C₃H₄O₂N₂ (space group C2/c) by r²SCAN+rVV10 => ΔHf -0.5 eV atom⁻¹
CaLi₄P₂ (space group R-3m) by r2SCAN meta-GGA => ΔHf -1.0 eV atom⁻¹
GeO₃Pb (space group R-3) by r2SCAN meta-GGA => ΔHf -1.6 eV atom⁻¹
Ga2Se5 (space group P-1) by r²SCAN+rVV10 => ΔHf -0.5 eV atom⁻¹
AlMg₄Sc₃ (space group P4mm) by GGA-PBEsol => ΔHf -0.1 eV atom⁻¹
GaN₃Sr₃ (space group P6₃/m) by HSE06 hybrid DFT => ΔHf -0.6 eV atom⁻¹
Cu2NiSiO5 (space group C2/m) by r²SCAN+U => ΔHf -1.7 eV atom⁻¹
NdGaSi2O7 (space group P21/c) by r²SCAN+rVV10 => ΔHf -3.1 eV atom⁻¹
kappa-phase CoHf₉Mo₄ by r²SCAN+rVV10 => ΔHf -0.1 eV atom⁻¹
NbTe₅ (space group Cmcm) by r²SCAN+rVV10 => ΔHf -0.3 eV atom⁻¹
LiNi2O4 (space group Imma) by r²SCAN+U+rVV10 => ΔHf -1.2 eV atom⁻¹
LiNi₃Si (space group Cmcm) by r2SCAN meta-GGA => ΔHf -0.4 eV atom⁻¹
AlC₂Hf₄N (space group P6₃mc) by r2SCAN meta-GGA => ΔHf -1.1 eV atom⁻¹
In₂₄O₅₆PV₇ (space group Fmm2) by r2SCAN meta-GGA => ΔHf -2.0 eV atom⁻¹
F₄₈In₈P₇Pt (space group P1) by r2SCAN meta-GGA => ΔHf -2.5 eV atom⁻¹
As₂NiTi (space group Pnma) by r2SCAN meta-GGA => ΔHf -0.7 eV atom⁻¹
N₂Zr₃ (space group R-3c) by r2SCAN meta-GGA => ΔHf -1.6 eV atom⁻¹
Bi₁₅RuS₄₈Sc₁₆ (space group R3) by r2SCAN meta-GGA => ΔHf -1.2 eV atom⁻¹
C₅HfTa₅ (space group Cm) by r2SCAN meta-GGA => ΔHf -0.8 eV atom⁻¹
Bi₂FeY₆ (space group P-62m) by r2SCAN meta-GGA => ΔHf -0.5 eV atom⁻¹
Ba₃Hf₂O₇ (space group I4/mmm), treated as non-magnetic by r2SCAN meta-GGA => ΔHf -3.5 eV atom⁻¹
Cu2HgIn2S5 (space group Cm) by r²SCANh => ΔHf -0.6 eV atom⁻¹
Cd₂O₄Pb (space group Pbam) by r2SCAN meta-GGA => ΔHf -1.2 eV atom⁻¹
orthorhombic CoP by GGA-PBEsol => ΔHf -0.7 eV atom⁻¹; vs lab value: formation enthalpy = -146 kJ/mol (298 K)
HfPd (space group Cmcm) by r2SCAN meta-GGA => ΔHf -0.7 eV atom⁻¹; vs lab value: formation enthalpy = -134.8 kJ/mol (high-temperature mixing calorimetry at 1400 K)
As₂Ba₂MgO₈ (space group P2₁/c) by r2SCAN meta-GGA => ΔHf -2.4 eV atom⁻¹
CrMoNb₂ (space group Immm) by r2SCAN meta-GGA => ΔHf 0.1 eV atom⁻¹
cubic GeMg₂ by HSE06 hybrid DFT => ΔHf -0.3 eV atom⁻¹; vs lab value: formation enthalpy = -115 kJ/mol, or -0.398 eV/atom
Co₅FeGa₆ (space group Immm) by r2SCAN meta-GGA => ΔHf -0.1 eV atom⁻¹
CuTaO3 (space group C2/m) by HSEsol => ΔHf -2.2 eV atom⁻¹
Ca₂₃Hf₄MnO₃₂ (space group Cmmm) by r²SCAN0 => ΔHf -3.3 eV atom⁻¹
BaTm2Te4 (space group Pnma) by r²SCAN+rVV10 => ΔHf -1.8 eV atom⁻¹